With r2SCAN meta-GGA, we obtain for FeNiNaO4 (Pm, No. 6) an atomic volume of 11.2 Å3/atom.

Calculations on Mn2P3 (Pcca, No. 54) (NM calculation) with r2SCAN meta-GGA yield an atomic volume of 12.3 Å3/atom.

With DFT (PBE), we obtain for rhombohedral LaGaO3 (R-3c) an atomic volume of 12.2 Å3/atom. As measured, it has a volume of 11.91 Å³/atom (diffraction).

Calculations on Ni2MnSi (I4/mmm) with r2SCAN meta-GGA yield an atomic volume of 11.4 Å3/atom.

With r2SCAN meta-GGA, we obtain for CuMg2Sm (Cmcm, No. 63) an atomic volume of 22.0 Å3/atom.

Calculations on CaPSe3 (P21/c, No. 14) with DFT (PBE) yield an atomic volume of 25.7 Å3/atom. In the lab, it shows a volume of 24.90 Å³/atom (diffraction).

With DFT (PBE), we obtain for ScCuSn (F-43m) an atomic volume of 20.2 Å3/atom.

With r2SCAN+rVV10, we obtain for beta-ZrNI an atomic volume of 21.1 Å3/atom.

With r2SCAN+U, we obtain for TiCoAs2O6 (R3, No. 146) an atomic volume of 14.2 Å3/atom.

Calculations on InNiTh (P-62m, No. 189) with r2SCAN meta-GGA yield an atomic volume of 21.4 Å3/atom.

With DFT (PBE), we obtain for HgBaO2 (R-3m, No. 166) an atomic volume of 24.5 Å3/atom. As measured, HgBaO2 (P6322) has a volume of 20.59 Å³/atom (diffraction).

Calculations on AuYbAs (P-62m, No. 189) with r2SCAN meta-GGA yield an atomic volume of 20.6 Å3/atom.

With HSE06 hybrid DFT, we obtain for high-pressure cubic PdF2 an atomic volume of 12.8 Å3/atom. Experiment gives PdF2 (P42/mnm) a volume of 13.64 Å³/atom (diffraction).

Calculations on Pb3SI3Br (P21/m, No. 11) with DFT (PBE) yield an atomic volume of 37.9 Å3/atom. When Pb3SI3Br (P21/m) is measured, the volume is 34.20 Å³/atom (293 K, diffraction).

Calculations on AgZn2BS4 (I-4) with r2SCANh yield an atomic volume of 18.0 Å3/atom.

With r2SCAN meta-GGA, we obtain for RhRuSrAs2 (I-4m2, No. 119) an atomic volume of 20.1 Å3/atom.

With r2SCAN+rVV10, we obtain for AcRhP (P63/mmc) an atomic volume of 21.9 Å3/atom.

Calculations on K3PdAs (Cmcm) with DFT (PBE) yield an atomic volume of 33.5 Å3/atom.

With r2SCAN+rVV10, we obtain for Pt2PdI6 (P-1, No. 2) (NM calculation) an atomic volume of 32.2 Å3/atom.

With r2SCAN+rVV10, we obtain for Ti4Rb2O9 (C2/m, No. 12) an atomic volume of 13.7 Å3/atom.

With r2SCAN meta-GGA, we obtain for PtY (Pm-3m, No. 221) an atomic volume of 21.1 Å3/atom.

Calculations on Ta3RuS6 (P6322, No. 182) with r2SCAN meta-GGA yield an atomic volume of 17.1 Å3/atom.

With r2SCAN meta-GGA, we obtain for Ta4La2O13 (I4/mmm, No. 139) an atomic volume of 13.0 Å3/atom.

Calculations on Ti2LaBaO6 (Fm-3m, No. 225) with r2SCAN meta-GGA yield an atomic volume of 12.4 Å3/atom.

With r2SCAN meta-GGA, we obtain for IrNb6As (Pm-3, No. 200) an atomic volume of 17.0 Å3/atom.

With r2SCAN meta-GGA, we obtain for YAgSe2 (P212121) an atomic volume of 24.9 Å3/atom.

With r2SCAN meta-GGA, we obtain for Ti2CrTe4 (C2/m, No. 12) an atomic volume of 25.3 Å3/atom.

Calculations on BaTe2 (I4/mcm, No. 140) with r2SCAN meta-GGA yield an atomic volume of 39.5 Å3/atom.

Calculations on TaMnSi (P-62m) with r2SCAN meta-GGA yield an atomic volume of 14.0 Å3/atom.

With r2SCAN+rVV10, we obtain for HgCs2Te (Fm-3m, No. 225) an atomic volume of 43.4 Å3/atom.

Calculations on GaNa5Se4 (P21/m, No. 11) with DFT (PBE) yield an atomic volume of 26.2 Å3/atom.

Calculations on BaPdH6 (R-3m) with r2SCAN meta-GGA yield an atomic volume of 12.1 Å3/atom.